| Crystal | Space group | Case | experiment | Method | Remark | Theoretical VBM–CBM gap [eV] |
|---|---|---|---|---|---|---|
| GeSiO4 | I-4m2 | on the lattice of SnSiO4 | - | mBJ | - | 3.4 |
| Mo2SeS3 | - | sheet, +1.2% uniaxial strain along a shortest lattice vector | - | DFT (LDA) | - | 1.7 |
| SnSSe | P1 | - | SnSSe (alloy, P-3m1): band gap = 1.59 eV (nanostructure, diffuse reflectance) | DFT-PBE | - | 1.4 |
| CdI2-type SnSe2 | - | +2.25% uniaxial strain along [11-20], other dimensions held | unstrained SnSe2 (1T layered hexagonal (trigonal), P-3m1): band gap = 1.0 eV (optical absorption) | GW (G₀W₀@PBE) | - | 0.6 |
| BaCaCu4O4 | I-4m2 | - | - | DFT-PBEsol | - | 1.5 |
| ordered Cd0.5Zn0.5Te | Pmm2 | +1.5% biaxial strain in the (001) plane, other dimensions held | - | PBE0@PBE | - | 2.1 |
| HfZrSnSe6 | P3m1 | - | - | HSE06@PBE | - | 1.0 |
| CdHgSTe | P3m1 | +2.4% uniaxial strain along [0001] | - | DFT-PBEsol | - | 0.0 |
| K2SiO3 | Cmc21 | - | - | DFT-r2SCAN | doubtful | 4.5 |
| wurtzite AlP | P63mc | - | AlP (F-43m): band gap = 2.5 eV (0 K) | HSE03 | - | 2.5 |
| Pb2FeTaO6 | Fm-3m | +2% uniaxial strain along [111] | - | r2SCAN0 | not the ground state | 4.2 |
| ordered In0.5Ga1.5O3 | Cm | +2.25% uniaxial strain along [010] | In0.5Ga1.5O3 (alloy, monoclinic beta-Ga2O3 type (dominant), C2/m): band gap = 4.55 eV (film) | HSE06@PBE | - | 3.2 |
| Sc3HfIr8 | R3m | - | - | DFT (LDA) | - | 0.0 |
| IrCoCu2Al4 | Cmm2 | - | - | DFT-PBEsol | - | 0.0 |
| cubic BAs | F-43m | -1.6% biaxial strain in the (001) plane | unstrained BAs (cubic (zinc blende), F-43m): band gap = 1.82 eV (single crystal, 300 K, UV-visible absorption) | DFT-PBEsol | - | 0.9 |
| NbS2Br2 | - | 2D slab | - | HSE06@PBE | - | 2.6 |